Task: estimate the PBEsol result for GaSnAgF6 [P3, trigonal] (remark: without LO-TO splitting).
Answer: highest phonon wavenumber at q = 0 (without LO–TO splitting) 500 cm^-1

Task: estimate the r2SCAN result for Ga4P2AsSb [P-4m2].
Answer: D_calc 4.883 g/cc, mean nearest-neighbour distance 2.430 angstrom, a-axis length 4.013 angstrom, cell parameter along the c axis 11.35 angstrom and mean distance d_avg of the 4 nearest atoms from the Ga site 2.460 angstrom

Q: What does r2SCAN give for AlPdZr [P63/mmc, hexagonal]?
A: The atomic volume is 18 Å³/atom.

Q: What does WC give for Al3GaAs3Sb [Cm, monoclinic] (-1.5% biaxial strain in (100), no Poisson relaxation)?
A: The energy difference ΔE with respect to the unstrained lattice is 5.854 meV atom⁻¹ and the average in-plane stress (σ_xx + σ_yy)/2 (tensile > 0) is -2.621 GPa.

Q: What does PBEsol give for Ta2S5 [Cmmm, orthorhombic] (remark: without LO-TO splitting)?
A: The highest phonon wavenumber at q = 0 (without LO–TO splitting) is 418 cm^-1.

Q: What does r²SCAN+D3(BJ) give for scandium disilicide [Cmcm, orthorhombic]?
A: The ΔE_f is -0.6 eV per atom.

Task: estimate the r2SCAN result for vanadium monoselenide [P63/mmc, hexagonal] (-1% [0001] uniaxial strain) (remark: not the ground state).
Answer: atomic volume 19 Å³/atom
Experimentally, unstrained VSe (P63/mmc) has a volume of 16.59 Å³/atom (diffraction).

Q: What does PBEsol give for Al2PtCa [R3m, rhombohedral]?
A: The density of states within about 0.2 eV of the Fermi energy is 0.409 states/eV per atom, the average Fermi velocity is 6.917 10⁵ m/s, the VRH shear modulus G is 42.97 GPa, the Young's modulus (Voigt–Reuss–Hill average) is 107.0 GPa, the elastic modulus C11 is 178.3 GPa and the elastic modulus C12 is 68.20 GPa.

Task: estimate the r2SCAN result for D019 WCo3 [P63/mmc] (-3% biaxial strain in the (0001) plane).
Answer: a-axis length 4.901 angstrom, cell parameter along the c axis 4.183 angstrom, D_calc 13.77 g/cc, mean nearest-neighbour distance 2.408 angstrom, smallest first-neighbour distance of tungsten 2.451 angstrom and distance from W to its farthest first-shell neighbor 2.544 angstrom
As measured, unstrained WCo3 (Ni3Sn type (D0_19), P63/mmc) has a = 5.13, c = 4.13 Å (X-ray diffraction).

Task: estimate the LDA result for CuAu-type copper indium sulfide.
Answer: ΔE_f -0.6 eV per atom
As measured, CuInS2 (I-42d) has a formation enthalpy of -221.7 kJ/mol.

Q: What does rVV10 give for Ni4Bi3PTe4 [P3m1]?
A: The elastic modulus C33 is 52.99 GPa, the elastic modulus C44 is 12.59 GPa, the maximum zone-centre vibrational frequency of the computational cell is 272.6 cm^-1, the formation energy referenced to the P3m1 phases of NiPTe and NiBiTe is 2.424 meV atom⁻¹, the Poisson's ratio ν_H in the Hill approximation is 0.337 and the isotropic aggregate V_P is 2.926 km/s.

Task: estimate the HSE06 result for Co2PtNiAl2 [P4mm] (remark: doubtful: the cell isn't fully relaxed).
Answer: magnetic moment 0.5 μ_B/atom

Task: estimate the PET-OMat-S (machine-learned potential) result for Zn5SeTe4 [I-4m2, tetragonal] (remark: without LO-TO splitting).
Answer: highest phonon wavenumber at q = 0 (without LO–TO splitting) 201 cm^-1

Task: estimate the r2SCAN result for AlGa2N2As [Imm2, orthorhombic].
Answer: atomic volume 14 Å³/atom

Task: estimate the PBEsol result for Zr2Pt2GeSn [R3m, rhombohedral] (remark: doubtful).
Answer: total (electronic + ionic) dielectric constant 21

Q: What does PBEsol give for Sn4S3Se [C2/m, monoclinic]?
A: The maximum zone-centre vibrational frequency of the computational cell is 205.2 cm^-1.